Calculated properties

formula  space group  system  functional  remark  highest phonon wavenumber at q = 0 (without LO–TO splitting) [1/cm]  observed
NbMo₂ intermetallic  Fmmm  -  vdW-DF-cx  without LO-TO splitting  240  -
nickel selenide NiSe  -  nanosheet, +2% in-plane biaxial strain  GGA-PBEsol  without LO-TO splitting  265  -
PtRuNi2Si4  Pm  -  SevenNet-l3i5 (machine-learned potential)  without LO-TO splitting  392  -
wurtzite GaN  -  +2.4% (101̄0) biaxial strain  GFN1-xTB (tight binding)  without LO-TO splitting  431  unstrained GaN (P63mc): highest zone-centre phonon 692 cm⁻¹ (300 K, inelastic x-ray scattering)
gallium vanadium carbide GaVC₂  P6₃mc  -  RPBE  without LO-TO splitting  803  -
1T-HfS₂  P3̄m1  sheared by +1.12% between the [11̄00] and [112̄0] axes  PBE+D3(BJ)  without LO-TO splitting  333  unstrained HfS2 (P-3m1): highest zone-centre phonon 336 cm⁻¹ (single crystal, Raman scattering)
RuAl₂ intermetallic  I4/mmm  uniaxial strain ε = -1% along [100]  MACE-MPA-0 (machine-learned potential)  without LO-TO splitting  420  -
C11b Hf₂Cu  -  uniaxial strain ε = -1.2% along [001]  GGA-PBEsol  without LO-TO splitting  164  -
PtNi3TiSi  P3m1  -  SevenNet-l3i5 (machine-learned potential)  without LO-TO splitting  384  -
diamond cubic Sn  -  -  GGA-PBEsol  without LO-TO splitting  183  Sn (alpha (diamond cubic), Fd-3m): highest zone-centre phonon 196.7 cm⁻¹ (film, 300 K, Raman mapping)
ordered Sn₀.₅Ge₀.₅  P6₃mc  uniaxial strain ε = +0.8% along [112̄0]  PET-OMat-S (machine-learned potential)  without LO-TO splitting  220  -
Ga2PAs  P3m1  -  GFN1-xTB (tight binding)  without LO-TO splitting  301  -
BaTiS₂H₂  Pmm2  -  PET-OMat-S (machine-learned potential)  without LO-TO splitting  1466  -
CaF2  Fm-3m  -0.5% biaxial strain in the (111) plane  r²SCAN  without LO-TO splitting  330  unstrained CaF2 (fluorite, Fm-3m): highest zone-centre phonon 323 cm⁻¹ (single crystal, 300 K, Raman spectroscopy)
BiSbTe₃  -  nanosheet  GGA-PBE  without LO-TO splitting  162  -
wurtzite GaAs  P63mc  -0.75% biaxial strain in the (0001) plane  GGA-PBEsol  without LO-TO splitting  273  GaAs (P63mc): highest zone-centre phonon 267 cm⁻¹ (nanostructure, Raman scattering at room temperature)
ordered Ge₀.₅Si₀.₅S₂  P4̄m2  -  PBE+D3(BJ)  without LO-TO splitting  615  -
ordered Mg₀.₄Zn₀.₆Se  R3m  -  MACE-MPA-0 (machine-learned potential)  without LO-TO splitting  315  -
LiInO2  R-3m  -  GGA-PBE  without LO-TO splitting  472  -
lanthanum lutetium oxide LaLuO₃  P3m1  -  SevenNet-l3i5+D3(BJ) (machine-learned potential)  without LO-TO splitting  517  -
ordered Cd₀.₅Hg₀.₅S  P6̄m2  -  rVV10  without LO-TO splitting  268  -
rock-salt TiC  Fm-3m  at 8 GPa  GGA-PBEsol  without LO-TO splitting  568  -
W3SeO12  Pmm2  -  PET-MAD-S 1.6 (machine-learned potential)  without LO-TO splitting  1038  -
MgGeN₂  R3m  -  PW91  without LO-TO splitting  776  -